crystal	space group	case	experiment	theory	remark	result
TiNb2C2	C2/c	P substituting for C, 1 in 12	-	SevenNet-0 (machine-learned potential)	-	substitution energy 0.48 eV
D022 TiAl3	I4/mmm	Ag substituting for Ti, 1 in 16	-	DFT-HSE06	-	density of states within about 0.4 eV of the Fermi level 0.324 states/eV per atom
PdAg2	Pnma	-	-	DFT-PBEsol	-	density of states within about 0.4 eV of the Fermi level 0.361 states/eV per atom
Ca2Au3Al4Si2	Cmmm	-	-	DFT-r2SCAN	-	volume 19.5 Å³ per atom
ScCuSnSe2Te	Cmcm	-	-	r2SCAN+SOC	doubtful: the gap is so narrow that the bands may be crossed or inverted	computed smallest direct gap 0.639 eV
BaSrRhGe	R3m	(11-20) surface, d_slab = 4.3 Å	-	DFT-PBEsol	-	surface energy 0.62 J/m²
AuAgF6	P312	Pd_Ag, 1/6 substitution	-	DFT-r2SCAN	-	lattice constant a 5.107 Å; lattice constant c 5.166 Å; mean distance from the doped site to its 6 nearest neighbours 1.940 Å; change in volume per atom -1.568 %
ScAlN2	Pm	Ge substituting for Al (site 3 of 4), 1 in 8	-	DFT-r2SCAN	-	lattice constant a 5.833 Å; lattice constant b 3.320 Å; lattice constant c 10.19 Å; mean distance from the doped site to its 4 nearest neighbours 1.890 Å; change in volume per atom 0.694 %
Mn3B4	C2/m	-	-	HISS	-	net magnetic moment 1.25 μB per atom
MgZnCd3STe4	Cc	-	-	revTPSS	doubtful: it includes the strain energy of another functional's geometry	formation energy -0.51 eV per atom
chalcopyrite magnesium silicon phosphide	I-42d	Cu_Mg, 1/16 substitution	undoped MgSiP2 (chalcopyrite, I-42d): band gap 2.34 eV (UV-vis-NIR transmittance)	HSE03	-	computed widest gap near the Fermi level 1.074 eV; net spin moment of the cell 1 μB; largest spin moment on one atom 0.266 μB
AuSnSb2	I-42d	-	-	TASK	-	density of states within about 0.2 eV of the Fermi level 0.471 states/eV per atom
CrZrCN	R3m	(11-20) surface, d_slab = 6.3 Å	-	DFT-PBEsol	not the ground state	surface energy 2.59 J/m²
In6GaBi	P4/mmm	neutral Ga_i, relative to the pure elements, supercell of 32 atoms	-	r2SCAN+D4	doubtful: it includes the strain energy of another functional's geometry	formation energy 0.19 eV
BiSb3Se4Cl4	Cm	-	-	r2SCAN+D3(BJ)	-	hole mass (harmonic mean over directions) 1.002 m_e; highest zone-centre vibration of the computed cell 226.0 cm⁻¹; energy of mixing from SbSeCl and BiSeCl in the P21/m structure -2.653 meV/atom
SrZnBiH	P3m1	-	-	DFT-PBEsol	-	mean electron effective mass 0.04 electron masses
CoNi5	P-6m2	(11-20) surface, d_slab = 7.3 Å	-	DFT-r2SCAN	-	net magnetic moment 0.96 μB per atom
Zr4C3Si	P63/mmc	neutral C_i, periodic cell with 64 atoms	-	HISS	-	density of states within about 0.4 eV of the Fermi level 0.180 states/eV per atom
Co6BPb2	Fm-3m	-	-	MACE-MPA-0 (machine-learned potential)	-	Poisson's ratio (Hill average) 0.347; longitudinal speed of sound in a polycrystal 4.527 km/s; transverse speed of sound in a polycrystal 2.193 km/s; elastic Debye temperature 313.1 K
Cs2LiBi	Cmcm	As_Bi, 1/8 substitution	-	DFT (LDA)	-	computed widest gap near the Fermi level 0.386 eV; computed gap between filled and empty levels 0.386 eV
Pd5Ag	C2/m	-	-	DFT-r2SCAN	-	elastic Debye temperature 253.1 K
Zn4STe3	R3m	neutral S vacancy, 32-atom cell	-	DFT-HSE06	-	computed widest gap near the Fermi level 1.951 eV; computed gap between filled and empty levels 1.951 eV
SrPd2Au4	I4/mmm	neutral Sr vacancy, 28-atom cell	-	BLYP	-	density of states within about 0.4 eV of the Fermi level 0.421 states/eV per atom
Ru5Rh4Pt	Pm	neutral v_Ru (site 3 of 5), periodic cell with 40 atoms	-	DFT-r2SCAN	-	density of states within about 0.4 eV of the Fermi level 1.150 states/eV per atom
Mg2Au4AgZn	P4/mmm	neutral N_i, periodic cell with 32 atoms	-	DFT-r2SCAN	-	density of states within about 0.4 eV of the Fermi level 0.248 states/eV per atom
SrCa11	P4/mmm	Ba_Ca (site 3 of 5), 1/22 substitution	-	DFT-r2SCAN	-	substitution energy 0.22 eV
Tc2P3	C2/m	(100) surface, d_slab = 15.3 Å	-	DFT-HSE06	-	computed band gap 0.00 eV
La5Rh2Au	Fmmm	Ag substituting for Rh, 1 in 8	-	OFR2	-	density of states within about 0.4 eV of the Fermi level 1.069 states/eV per atom
Hf2Si	I4/mcm	Zn substituting for Si, 1 in 8	-	DFT-r2SCAN	-	substitution energy 1.99 eV
CdCl2-type cobalt chloride	R-3m	-	volume 21.09 Å³/atom (diffraction)	DFT (LDA)	-	volume 18.3 Å³ per atom
RuRhPt2Al4	P4mm	Mn_Ru, 1/4 substitution	-	DFT-HSE06	-	density of states within about 0.4 eV of the Fermi level 0.234 states/eV per atom; spin polarisation near the Fermi level 0.44 %; net spin moment of the cell 3.252 μB; largest spin moment on one atom 3.910 μB
NbRu3	I4/mmm	(100) surface, d_slab = 5.8 Å	-	DFT (LDA)	doubtful: it includes the strain energy of another functional's geometry	surface energy 3.27 J/m²